Calculated properties

PBE run on CaGeB3 (C2/m) finished: ΔEf = -0.37 eV/atom
r2SCAN run on VNi2Si2 (Immm) finished: ΔEf = -0.42 eV/atom
r2SCAN run on VGeSb (P4/nmm) finished: ΔEf = -0.16 eV/atom
r2SCAN run on Li2MgPd3In2 (Pm) finished: volume per atom = 16.4 A^3/atom
PBEsol run on Ag3Sb (I4/mmm) finished: density = 9.51 g cm⁻³, density of states at the Fermi energy = 0.35 per eV per atom [observed: Ag3Sb (dyscrasite): density = 9.74 g/cm³ (given as specific gravity)]
r2SCAN run on Na2Ba2(CO3)3 (Amm2) finished: ΔEf = -2.20 eV/atom
r2SCAN run on YMnIn (P-62m) finished: magnetization allowing for noncollinear spins = 0.00 T, EFM − E_min (minimum over collinear and non-collinear orders) = 160 meV per magnetic atom
r²SCAN+rVV10 run on thallium antimonide (Pm-3m) finished: density = 9.57 g cm⁻³, E_compound − E_competing phases = 215 meV atom⁻¹, cohesive energy = 2.38 eV/atom, density of states at the Fermi energy = 0.54 per eV per atom
r2SCAN run on Th2Pt3Si (P-1) finished: density = 14.32 g cm⁻³, E_compound − E_competing phases = 49 meV atom⁻¹, cohesive energy = 6.84 eV/atom, density of states at the Fermi energy = 0.63 per eV per atom
r²SCAN+rVV10 run on CsCuZrTe3 (P21/m) finished: net magnetic moment μ = 0.00 μB/atom
r²SCANh run on GaAl3P4 (P21) finished: volume per atom = 20.4 A^3/atom
r2SCAN run on VZnAl2 (P4/mmm) finished: G-modulus = 88.2 GPa, Young's modulus of elasticity = 216 GPa
PBE run on Li2EuO2 (P-3m1) finished: density = 5.58 g cm⁻³, E_compound − E_competing phases = 78 meV atom⁻¹, cohesive energy = 4.42 eV/atom, density of states at the Fermi energy = 0.24 per eV per atom
HSE06 run on c-sodium thiophosphate finished: computed Eg = 3.39 eV [observed: Na3PS4 (P-421c): band gap = 4.05 eV (powder, UV-vis diffuse reflectance)]
r²SCAN+rVV10 run on Ge2As2Te5 (P-3m1) finished: density = 6.21 g cm⁻³, E_compound − E_competing phases = 18 meV atom⁻¹, cohesive energy = 2.99 eV/atom, density of states at the Fermi energy = 0.07 per eV per atom [observed: density = 6.3 g/cm³ (trigonal, X-ray density)]
PBE run on cubic ruthenium diselenide finished: computed Eg = 0.26 eV [observed: band gap = 0.9 eV]
r2SCAN run on K5Ni2Sn7As6 (P3m1) finished: density = 4.74 g cm⁻³, E_compound − E_competing phases = 28 meV atom⁻¹, cohesive energy = 3.08 eV/atom, density of states at the Fermi energy = 0.15 per eV per atom
r²SCAN+rVV10 run on mercury(II) bromide iodide (Pna21) finished: density = 6.32 g cm⁻³, E_compound − E_competing phases = 18 meV atom⁻¹, cohesive energy = 1.64 eV/atom
r2SCAN run on YFe2Ge2 (I4/mmm) finished: largest site-resolved magnetic moment = 2.77 Bohr magnetons, saturation magnetization = 0.74 T, abs((N_↑ − N_↓)/(N_↑ + N_↓)) at EF = 4 %, energy change from FM to the most stable non-FM ordering = 33 meV per magnetic atom
r2SCAN run on TiFe6Ga6 (Immm) finished: density = 7.48 g cm⁻³, cohesive energy = 4.04 eV/atom, density of states at the Fermi energy = 0.421 per eV per atom
r2SCAN run on Li3B4N5 (Cm) finished: volume per atom = 8.9 A^3/atom
r2SCAN run on alpha-divanadium carbide finished: net magnetic moment μ = 0.00 μB/atom
G0W0@HSE06 run on manganese(III) fluoride (C2/c), start: HSE06 finished: HSE06+G0W0 band gap = 4.11 eV, G0W0/HSE06 lowest spin-allowed direct bandgap = 4.11 eV, splitting between majority- and minority-spin conduction band edges in HSE06-based G0W0 = 2.38 eV, VBM spin splitting (G0W0, HSE06 starting point) = 3.32 eV
r2SCAN run on Li5Tm3Mg2N6 (C2) (remark: 4f levels left out) finished: computed minimum direct band gap = 2.98 eV